InGaAlAs3 (P3m1) by GGA-PBE -> volume 25.6 Å³/atom
TaOSe (Cmmm, No. 65) by GGA-PBEsol (remark: doubtful: it includes the strain energy of another functional's geometry) -> energy of formation -1.53 eV/atom
ordered In<sub>0.5</sub>Al<sub>0.5</sub>Sb (P-4m2, No. 115), -2.25% (001) biaxial strain, out-of-plane dimension fixed by MACE-MPA-0 (machine-learned potential) -> energy relative to the unstrained cell 11.03 meV/atom, mean in-plane stress, positive in tension -2.521 GPa
wurtzite GaAs, +3% (0001) biaxial strain, out-of-plane dimension fixed by MACE-MPA-0 (machine-learned potential) (remark: without LO-TO splitting) -> top optical phonon 224 cm-1; vs lab value: GaAs (P63mc): highest zone-centre phonon 267 cm⁻¹ (nanostructure, Raman scattering at room temperature)
Pd2Ni2SiGe3 (Pm), +2% biaxial strain in the (001) plane by GGA-PBEsol -> volume 14.4 Å³/atom
Mg<sub>2</sub>CdPAs (P3m1, No. 156) by GGA-PBE -> energy of formation -0.43 eV/atom
RbCuMnS<sub>2</sub> (I-4m2, No. 119), (001)-plane biaxial strain: -1.5% by GGA-PBE -> strain normal to the (001) plane 1.090 %
ordered Mg<sub>0.75</sub>Zn<sub>0.25</sub>O (R-3m, No. 166), uniaxial strain ∥ [0001]: -0.5% by GGA-PBE -> volume 9.7 Å³/atom
ordered W<sub>0.5</sub>Mo<sub>0.5</sub>Si<sub>2</sub> (C2/m, No. 12) by GGA-PBE -> density of states within about 0.2 eV of the Fermi level 0.082 states/eV per atom
ScGa<sub>2</sub>AlO<sub>6</sub> (Cm, No. 8), +4.5% (001) biaxial strain, out-of-plane dimension fixed by MACE-MPA-0 (machine-learned potential) -> energy relative to the unstrained cell 46.82 meV/atom, mean in-plane stress, positive in tension 13.70 GPa
FeCoB2 (Pmn21) by GGA-PBEsol -> lattice constant a 2.985 Å, lattice constant b 5.215 Å, lattice constant c 3.924 Å, density 7.415 g/cm³, mean distance to the nearest neighbour 1.952 Å, shortest distance from Co to its first shell of neighbours 2.075 Å
K<sub>4</sub>ZnP<sub>2</sub> (R-3m, No. 166), (0001)-plane biaxial strain: +4.5% by B3LYP -> calculated band gap 1.91 eV
Ni<sub>6</sub>SbSe<sub>2</sub> (I4mm, No. 107) by PET-OMat-S (machine-learned potential) -> shear modulus (Hill average) 39.35 GPa, Young's modulus (Hill average) 106.2 GPa, elastic constant C11 161.8 GPa, elastic constant C12 89.44 GPa, elastic constant C13 95.85 GPa, elastic constant C33 174.6 GPa
ordered Sn<sub>0.5</sub>Ge<sub>0.5</sub>O<sub>2</sub> (Cmmm, No. 65) by TPSS -> lowest optical phonon at the zone centre (negative if imaginary) 115.7 cm⁻¹
PdAu<sub>3</sub> (C2/m, No. 12), (100)-plane biaxial strain: +1.6% by GGA-PBE -> density of states within about 0.2 eV of the Fermi level 0.344 states/eV per atom, mean in-plane stress, positive in tension 2.362 GPa
ordered Zr<sub>0.5</sub>Ti<sub>0.5</sub>O<sub>2</sub> (Cmmm, No. 65), +3.6% (001) biaxial strain, out-of-plane dimension fixed by DFT-LDA -> mean distance to the nearest neighbour 2.020 Å, shortest distance from Ti to its first shell of neighbours 1.999 Å, longest distance from Ti to its first shell of neighbours 2.020 Å
CuSbOS (R3m, No. 160) by GGA-PBE -> mean electron mass 0.58 m_e
TaZn2 (Fd-3m) by revPBE -> lowest optical phonon at the zone centre (negative if imaginary) 104.8 cm⁻¹
Na2H2OS (Pm) by HSE06@PBE -> calculated smallest direct gap 4.696 eV
TiW (Cmmm, No. 65) by EAM (force field) -> volume 16.8 Å³/atom
ordered Si<sub>2.75</sub>Ge<sub>0.25</sub>N<sub>4</sub> (P1, No. 1), uniaxial strain ∥ [001]: -1% by r²SCAN -> longest distance from N to its first shell of neighbours 1.834 Å, mean transverse strain 0.250 %
ordered MoSe<sub>0.75</sub>S<sub>1.25</sub> (Cm, No. 8) by HSE06@PBE -> calculated band gap 1.29 eV
InC<sub>6</sub> (P6/mmm, No. 191) by GGA-PBE -> energy of formation 0.04 eV/atom
ordered Hf<sub>0.25</sub>Ti<sub>0.75</sub>O<sub>2</sub> (Cmmm, No. 65) by PBE+U (remark: doubtful) -> mean electron mass 0.92 m_e
Na (C2/m) by GGA-PBEsol (remark: doubtful) -> volume 36.3 Å³/atom; vs lab value: Na (Im-3m): volume 37.98 Å³/atom (78 K, diffraction)
GeSi<sub>7</sub>C<sub>7</sub>Sn (P3m1, No. 156), uniaxial strain ∥ [0001]: +0.5% by GFN1-xTB (tight binding) -> volume 12.6 Å³/atom
GaCu<sub>2</sub>InO<sub>4</sub> (C2/m, No. 12) by MACE-MPA-0 (machine-learned potential) -> bulk modulus 126 GPa
hexagonal close-packed Re by GGA-PBE -> density of states within about 0.2 eV of the Fermi level 0.807 states/eV per atom
TiS<sub>2</sub> (P-3m1, No. 164), uniaxial strain ∥ [1-100]: +2.4% by DFT-LDA (remark: doubtful) -> density of states within about 0.2 eV of the Fermi level 0.199 states/eV per atom
Co<sub>5</sub>Pd (R32, No. 155), uniaxial strain ∥ [1-100]: -3% by SCAN -> net moment 1.56 μB/atom
NaScHf2O6 (I-42m), at 8 GPa by CHGNet 0.3.0 (machine-learned potential) -> volume 12.0 Å³/atom
cubic NbN by DFT-LDA -> volume 10.3 Å³/atom; vs lab value: volume 10.47 Å³/atom (diffraction)